| Compound | Space group | System | Theory | Remark | Result | measured |
|---|---|---|---|---|---|---|
| Sr2HfFeO6 | #225 | -0.8% (001) biaxial strain | DFT-PBEsol | - | DOS within ~0.2 eV of E_F 0.364 states/eV per atom; electron spin polarization in an energy window around E_F -100 %; largest single-site spin moment (m_max) 1.650 Bohr magnetons; E(ε) − E(0) 2.193 meV per atom; direction-averaged in-plane stress σ_ip (positive for tension) -3.481 GPa | - |
| Ge2SnN4 | #160 | - | PBE0 | - | calculated E_g 2.62 eV | - |
| Na4RuIrO6 | #5 | - | DFT-PBEsol | - | E_form -1.31 eV per atom | - |
| rock-salt titanium nitride | #225 | +0.8% (111) biaxial strain | MEAM (force field) | - | volume 9.6 Å3/atom | unstrained TiN (Fm-3m): volume 9.51 Å³/atom (diffraction) |
| HfZr2TiN4 | Pmm2 | - | DFT-r2SCAN | - | volume 11.3 Å3/atom | - |
| In8SeSTe6 | #35 | +1.5% strain applied along the [010] axis | DFT-HSE06 | - | calculated minimum vertical band gap 0.435 eV | - |
| WVO4 | Immm | - | LDA+U | - | net magnetization 0.00 μ_B/atom | - |
| CuCoTiO4 | #74 | - | vdW-DF-C09 | doubtful | hole effective mass (harmonic mean over directions) 4.648 mₑ | - |
| Ba4ZrTiSn2O12 | #139 | +1% (100) biaxial strain | DFT-PBEsol | doubtful | hole effective mass (harmonic mean over directions) 1.255 mₑ | - |
| In3Ga4AlSe8 | #156 | +2% strain applied along the [1-100] axis | PBE+D3(BJ) | - | calculated E_g 0.46 eV | - |
| CdZn3S2Se2 | #156 | (0001) biaxial strain, ε_∥ = -3.6%, ε_⊥ = 0 | DFT (LDA) | - | electron effective mass m* 0.09 mₑ | - |
| B1 aluminum phosphide | - | - | DFT-r2SCAN | - | mass density 2.996 g/cm³; ⟨d_NN⟩ 2.523 angstrom; a-axis lattice constant 5.046 angstrom; d_min(Al–any atom) 2.523 angstrom | AlP (cubic, F-43m): density 2.4 g/cm³ (300 K) |
| SrZn2Si2 | #44 | - | DFT-PBE | - | DOS within ~0.2 eV of E_F 0.247 states/eV per atom | - |
| TlNbSi2 | P63mc | - | PET-MAD-S 1.6 (machine-learned potential) | without LO-TO splitting | highest phonon wavenumber at q = 0 (without LO–TO splitting) 418 cm⁻¹ | - |
| yttrium oxide | #167 | - | DFT-PBE | - | electron effective mass m* 0.50 mₑ | - |
| L12 Ni3Ge | - | P = 6 GPa | DFT-PBEsol | - | average Fermi velocity 1.655 10⁵ m/s | - |
| SnGe3O8 | #3 | -1% strain applied along the [001] axis | DFT-PBEsol | - | volume 9.9 Å3/atom | - |
| CaMgB8 | #31 | - | DFT-PBE | - | volume 9.4 Å3/atom | - |
| CaCl2 | R-3m | on the lattice of CdCl2 | DFT (LDA) | - | calculated minimum vertical band gap 5.409 eV | unstrained CaCl2 (Pnnm): band gap 10.5 eV (single crystal, XPS and quantum yield) |
| Mo4Se5Te3 | #6 | - | HSE06@PBE | - | calculated minimum vertical band gap 1.261 eV | - |
| PbHgAsBr | #160 | constrained to the CdHgAsBr lattice | DFT-PBEsol | - | ⟨d_NN⟩ 2.590 angstrom; Pb-site bond length averaged over the 3 nearest neighbours 2.727 angstrom | - |
| InBiOTe | #129 | - | SevenNet-l3i5 (machine-learned potential) | - | volume 24.5 Å3/atom | - |
| cadmium titanate | #161 | constrained to the CdZrO3 lattice | DFT-r2SCAN | - | elastic constant C11 150.6 GPa; elastic constant C12 66.24 GPa; elastic constant C13 0.82 GPa; elastic constant C33 82.70 GPa; elastic constant C44 8.79 GPa | - |
| MgGeTi2O6 | #146 | - | DFT-PBEsol | doubtful: it includes the strain energy of another functional's geometry | E_form -2.64 eV per atom | - |